Calculations on WMoP2Br2 [P-6m2] (at 1.5 GPa) with r²SCAN+rVV10 yield an electronic density of states near the Fermi level (within about 0.2 eV) of 0.964 states/eV per atom.

Calculations on BiKTe$_2$ [R-3m, rhombohedral] (+1.6% biaxial strain in the (0001) plane, other dimensions held) with r²SCAN (remark: without LO-TO splitting) yield a highest optical phonon frequency at Γ of 124 1/cm.

With PBE, we obtain for CuCoTi$_2$ [P4/mmm, tetragonal] (-1% biaxial strain in the (100) plane) an electronic density of states near the Fermi level (within about 0.2 eV) of 1.221 states/eV per atom, an electron spin polarization in an energy window around E$_F$ of 7.42 %, a largest atomic spin magnetic moment of 0.777 Bohr magnetons, a strain energy E$_s$ of 1.343 meV/atom and an average of the two in-plane principal stresses (tension taken as positive) of -1.376 GPa.

With PBE, we obtain for Sc2TaNbN4 [P3m1] (at 10 GPa) an electronic density of states near the Fermi level (within about 0.4 eV) of 0.117 states/eV per atom.

Calculations on Al$_5$CuNi$_4$ [P4/m, tetragonal] with LDA yield a formation enthalpy of -0.62 eV/atom.

With MACE-MPA-0 (machine-learned potential), we obtain for Zn$_2$CdMgO$_4$ [P3m1, trigonal] a min. optical phonon freq. at Γ (imag. as negative) of 48.75 1/cm.

Calculations on Zn2HfGeO6 [R3] with PBE0@PBE yield a calculated VBM–CBM gap of 5.72 eV.

With PET-OMAD-S (machine-learned potential), we obtain for fluorite-type platinum dialuminide (+2% biaxial strain in the (001) plane) a strain energy E$_s$ of 6.901 meV/atom and an average of the two in-plane principal stresses (tension taken as positive) of 3.117 GPa.

Calculations on rock-salt hafnium mononitride [Fm-3m, cubic] with PBE yield an electronic density of states near the Fermi level (within about 0.2 eV) of 0.314 states/eV per atom, a Fermi velocity averaged over the Fermi surface of 10.63 10⁵ m/s, a Voigt–Reuss–Hill shear modulus of 158.2 GPa, an E$_{VRH}$ of 397.5 GPa, an elastic stiffness coefficient c$_{11}$ of 595.4 GPa and an elastic stiffness coefficient c$_{12}$ of 110.5 GPa. Experimentally, HfN (Fm-3m) has a shear modulus of 202 GPa (cubic), a Young's modulus of 464 GPa (NaCl type), a C11 of 679 GPa (rock salt) and a C12 of 119 GPa (295 K, neutron scattering).

With PBEsol, we obtain for ZnMgCd$_2$S$_4$ [P222$_1$, orthorhombic] a crystallographic density D$_x$ of 4.050 g cm⁻³, a ⟨d$_{NN}$⟩ of 2.406 Å, a cell length a of 5.677 Å, a b-axis lattice constant of 11.31 Å, a c-axis length of 5.654 Å and a S-site bond length averaged over the 4 nearest neighbours of 2.454 Å.

Calculations on LuTlS$_2$ [R-3m, rhombohedral] (+1% uniaxial strain along [0001]) with MACE-MPA-0 (machine-learned potential) yield a strain energy E$_s$ of 0.554 meV/atom and a σ$_{uniaxial}$ (tensile > 0) of 0.694 GPa.

With SCAN, we obtain for AuB3As3 [Pm] (remark: doubtful: it includes the strain energy of another functional's geometry) a formation enthalpy of 0.37 eV/atom.